CsLu2CuTeSe3 (P3m1)
functional: DFT-HSE06
calculated energy band gap: 1.65 eV

ScSbO$_4$ (P2$_1$/c)
functional: an optimally tuned hybrid with spin-orbit coupling
calculated energy band gap: 4.95 eV

CaC$_3$H$_3$Br$_2$ (P$\bar{3}$)
functional: DFT-HSE06
calculated energy band gap: 3.09 eV

TaW5Si2 (Pmma)
functional: DFT-r2SCAN
calculated energy band gap: 0.00 eV

Li$_4$GaAl$_3$O$_8$ (R$\bar{3}$m)
functional: an optimally tuned hybrid with spin-orbit coupling
calculated energy band gap: 9.06 eV

wolframite-type scandium niobate (P2/c)
functional: DFT-HSE06
calculated energy band gap: 5.20 eV
measured: band gap = 4.8 eV (monoclinic wolframite-type, powder, UV-vis diffuse reflectance)

TlAl$_3$Mo$_3$O$_{11}$ (P6$_3$mc)
functional: DFT-HSE06
calculated energy band gap: 1.86 eV

Pt$_4$Cu$_4$Be$_8$H (P4/mmm), spin-paired calculation
functional: DFT-r2SCAN
calculated energy band gap: 0.00 eV

Li$_2$ZnSnTe$_4$ (I$\bar{4}$)
functional: r2SCAN+rVV10
calculated energy band gap: 1.35 eV

Zn$_{12}$TiS$_{13}$ (R3)
functional: DFT-HSE06
calculated energy band gap: 1.62 eV

BaSrAl2Si2N6 (Pmc21)
functional: DFT-HSE06
calculated energy band gap: 3.78 eV

Ba6WH6O6 (R-3)
functional: DFT-HSE06
calculated energy band gap: 3.15 eV

beryllium aluminate (Fd$\bar{3}$m)
functional: DD-RSH-CAM
calculated energy band gap: 10.71 eV
measured: BeAl2O4 (Pnma): band gap = 9.0 eV (single crystal, 300 K, estimate from VUV reflection and luminescence excitation spectra)

orthorhombic perovskite sodium magnesium hydride
functional: DFT-HSE06
calculated energy band gap: 4.53 eV

GeSi7 (P63mc), start: r²SCAN
functional: GW (G0W0@r2SCAN)
calculated energy band gap: 0.95 eV

Tl$_3$Al$_5$O$_{12}$ (Ia$\bar{3}$d)
functional: DFT-HSE06
calculated energy band gap: 2.52 eV

AcNiC2 (Amm2)
functional: DFT-PBEsol
calculated energy band gap: 0.00 eV

Ga$_5$Al$_3$GeO$_{14}$ (C2/m)
functional: DFT-r2SCAN
calculated energy band gap: 3.57 eV

Ba2Sr2O(O2)3 (Pmma)
functional: DFT-HSE06
calculated energy band gap: 4.63 eV

Hf4Cd3PbN2 (P-3m1, #164)
functional: DFT (LDA)
calculated energy band gap: 0.00 eV

Tl$_3$InTiGeO$_{10}$ (P2$_1$/m)
functional: HSEsol
calculated energy band gap: 1.86 eV

BiSiTe$_3$ (R$\bar{3}$)
functional: r2SCAN+rVV10
calculated energy band gap: 1.02 eV
measured: band gap = 0.25 eV (infrared absorption edge)

Mg2Zn16P6Se9 (F222), start: r²SCAN
functional: GW (G0W0@r2SCAN)
calculated energy band gap: 2.05 eV

Li$_7$ZnP (P3m1)
functional: DFT-r2SCAN
calculated energy band gap: 0.00 eV

Ca$_4$Zn$_4$As$_2$Te$_3$Se$_2$ (P$\bar{3}$m1)
functional: r2SCAN+rVV10
calculated energy band gap: 0.74 eV

Mg$_{24}$Zn$_4$PdV$_3$O$_{32}$ (Immm)
functional: r2SCAN+U
calculated energy band gap: 0.62 eV

Li$_5$CuS$_3$ (Imm2)
functional: DFT-HSE06
calculated energy band gap: 3.50 eV

Mg$_4$Al$_6$O$_{12}$Se (I$\bar{4}$3m)
functional: DFT-HSE06
calculated energy band gap: 5.04 eV

Ac2MgGeO6 (R32)
functional: DFT-HSE06
calculated energy band gap: 3.88 eV

CuAlF6 (R-3)
functional: DFT-HSE06
calculated energy band gap: 3.87 eV

Zr$_3$Ti$_3$W$_4$Se$_6$S$_{14}$ (P3)
functional: r2SCAN+rVV10
calculated energy band gap: 0.00 eV

Li$_2$ZnGeSe$_4$ (I$\bar{4}$), start: r²SCAN
functional: GW (G0W0@r2SCAN)
calculated energy band gap: 3.45 eV
measured: Li2ZnGeSe4 (monoclinic, Pc): band gap = 1.86 eV